Simulation summary

At the r2SCAN level, cubic double perovskite Ba$_2$ScTaO$_6$ (remark: without LO-TO splitting) shows a highest Γ-point phonon frequency of 813 cm⁻¹.
According to PBEsol, MgZr6Al (P4/mmm) (remark: without LO-TO splitting) has a highest Γ-point phonon frequency of 266 cm⁻¹.
At the PBEsol level, TiWCN (I4$_1$md) (remark: without LO-TO splitting) shows a highest Γ-point phonon frequency of 687 cm⁻¹.
According to r2SCAN, Al$_3$PSb$_2$ (P3m1) (remark: without LO-TO splitting) has a highest Γ-point phonon frequency of 433 cm⁻¹.
Experimentally, La2O3 (P-3m1) has a highest zone-centre phonon of 408 cm⁻¹ (single crystal, Raman spectroscopy). At the PET-OMAD-S (machine-learned potential) level, hexagonal La2O3 (P-3m1) (remark: doubtful: it relaxed to a cell whose proportions differ from the given one's by over 8%; without LO-TO splitting) shows a highest Γ-point phonon frequency of 355 cm⁻¹.
According to r2SCAN, LaZnSn2 (P4/nmm) (remark: without LO-TO splitting) has a highest Γ-point phonon frequency of 170 cm⁻¹.
According to r2SCAN, Na$_2$LuScSeS$_3$ (Pm) (remark: without LO-TO splitting) has a highest Γ-point phonon frequency of 298 cm⁻¹.
According to HSE06, Mo$_2$IrRh intermetallic (I4/mmm) (remark: without LO-TO splitting) has a highest Γ-point phonon frequency of 224 cm⁻¹.
According to PET-OMAD-S (machine-learned potential), the ruthenium germanide RuGe$_2$ (C2/m) (under 10 GPa pressure) (remark: without LO-TO splitting) has a highest Γ-point phonon frequency of 365 cm⁻¹.
According to PBEsol, Lu$_2$Si$_2$O$_7$ (P2$_1$/c) (remark: without LO-TO splitting) has a highest Γ-point phonon frequency of 1124 cm⁻¹.
According to PBEsol, CaO2 (Immm) (remark: without LO-TO splitting) has a highest Γ-point phonon frequency of 908 cm⁻¹.
According to r2SCAN, LaRh2PtB (P4/mmm) (remark: without LO-TO splitting) has a highest Γ-point phonon frequency of 535 cm⁻¹.